Calculated properties

formula; space group; case; expt.; method; volume per atom [Å³/atom]
Sr2CoO3Cl; P4/nmm; no spin; Sr2CoO3Cl (P4/nmm): volume 15.22 Å³/atom (diffraction); HISS; 15.0
Mo2NbSnS8; Amm2; -2.4% uniaxial strain along [001]; -; HSE06+D3(BJ); 18.1